formula	space group	system	theory	remark	ionization potential [eV]	measured
antimony(III) sulfide	Pnma, no. 62	sheet, 2 layers	PBE+D3	-	5.6	-
C	Fd-3m	(110) surface, 3.8 Å film, hydrogen-capped	HSE06@PBE	-	4.5	-
BiBr3	P-31m	sheet, 2 layers	HSE03	-	7.6	-
Sb2Se2Te	R3m	sheet, 3 layers	LDA	doubtful	4.7	-
Cd3SSe2	Imm2	(100) surface, 8.6 Å film	HSE06@PBE	-	6.4	-
Zn6P3I2Cl	-	sheet	PBE	doubtful	3.8	-
α-stannous oxide	-	sheet, 3 layers	PBEsol	-	4.4	SnO (P4/nmm): ionisation energy 4.65 eV (film, p-type, measured in air, photoelectron spectroscopy in air)
periclase (magnesia)	-	(001) face, 8.5 Å film	PBE	-	5.2	MgO (Fm-3m): ionisation energy 9.1 eV (UPS)
orthorhombic GeS	Pnma	sheet, 3 layers	LDA	-	5.1	GeS (orthorhombic (GeS-type, Pnma)): ionisation energy 5.7 eV (photoemission)
In4TeSeS2	Cm	sheet, 2 layers	r²SCAN+D3(BJ)	doubtful	5.7	-
chalcopyrite copper gallium ditelluride(110) slab	-	4.2 Å film	r2SCAN	-	5.1	-
ScAlN2(110) slab	P4/mmm, no. 123	8.5 Å film	PBE	-	3.5	-